Calculated properties

At the HSE06 level, Cs2HgSnPo4 (C2) shows a theoretical band gap of 1.0 eV.
At the r2SCAN+rVV10 level, orthorhombic ScMgAgS3 (Imm2) shows a theoretical band gap of 1.1 eV.
According to DD-RSH-CAM with spin-orbit coupling, orthorhombic NaGe3P3 (Pmc2_1) has a theoretical band gap of 1.9 eV. In the lab, it shows a band gap of 2.06 eV (powder, diffuse reflectance).
According to r2SCAN+rVV10, tetragonal CsGaC2N4 (I4/mcm) has a theoretical band gap of 3.4 eV.
According to PBE, rhombohedral Li3TeI (R3m) has a theoretical band gap of 3.0 eV.
At the HSEsol level, hexagonal ZnNaSb (P6_3/mmc) shows a theoretical band gap of 1.5 eV.
At the r2SCAN+rVV10 level, triclinic W3S16 (P1) shows a theoretical band gap of 1.3 eV.
According to r2SCAN+rVV10, monoclinic VAg2LiO4 (C2/c) has a theoretical band gap of 1.5 eV.
According to DD-RSH-CAM with spin-orbit coupling, CaAg2GeS4 (I222) has a theoretical band gap of 1.7 eV.
According to HSEsol, monoclinic CuYBaSe3 (P2_1/m) has a theoretical band gap of 1.4 eV.
According to HSE06, tetragonal MnRb2Br4 (I4/mmm) has a theoretical band gap of 4.6 eV.
At the HSE06 level, monoclinic CuSe2Br (P2_1/c) shows a theoretical band gap of 1.6 eV.
According to HSE06, orthorhombic Li2Si2O5 (C222_1) has a theoretical band gap of 7.0 eV.
According to HSE06, triclinic CsSb2S4 (P-1) has a theoretical band gap of 1.9 eV. Experimentally, it has a band gap of 2.05 eV (experimental gap quoted from McCarthy and Kanatzidis).
At the HSE06 level, cubic TaRb3Te4 (I-43m) shows a theoretical band gap of 2.0 eV.
At the r²SCAN level, rhombohedral Al2Zn9Ni6La2 (R-3m) shows a theoretical band gap of 0.0 eV.
At the GW (G0W0 from r2SCAN) level, MgS2O7 (P21/c) (start: r²SCAN) shows a theoretical band gap of 10.1 eV.
According to HSE06, double perovskite WNiSr2O6 (I4/m) has a theoretical band gap of 4.1 eV. Measurements on it find an optical gap of 3.17 eV (from a Tauc plot for direct transitions, at room temperature, by diffuse reflectance, on a powder).
According to HSE06, orthorhombic CdRbBr3 (Pnma) has a theoretical band gap of 4.1 eV.
According to HSE06, monoclinic OsSbP (P2_1/c) has a theoretical band gap of 1.0 eV.
At the r2SCANh level, orthorhombic SnZnAsP (I2_12_12_1) shows a theoretical band gap of 1.3 eV.
At the HSE06 level, CsPt2In (I-42d) shows a theoretical band gap of 0.3 eV.
At the r2SCAN+D4 level, SiH2Br2 (Aea2) shows a theoretical band gap of 5.1 eV.
At the r2SCAN+rVV10 level, LiRhTe2 (P-3m1) shows a theoretical band gap of 0.0 eV.
According to HSE06, Li2InAlSe4 (Pc) has a theoretical band gap of 3.2 eV.
At the HSE06 level, cubic TaInF6 (Fm-3m) shows a theoretical band gap of 5.3 eV.
According to HSE06, tetragonal AlKF4 (P4/mbm) has a theoretical band gap of 9.5 eV.
According to HSE06, tetragonal CuLiRb2O2 (I4/mmm) has a theoretical band gap of 2.9 eV.
According to r²SCAN, hexagonal CoCN2 (P6_3/mmc) has a theoretical band gap of 1.0 eV.
At the r2SCAN+rVV10 level, Zr3N2Se2I2 (P-3m1) shows a theoretical band gap of 0.4 eV.
At the HSE06 level, RbSrHgBi (F-43m) shows a theoretical band gap of 1.2 eV.
At the HSE06 level, La3BiS6 (P21/m) shows a theoretical band gap of 1.7 eV.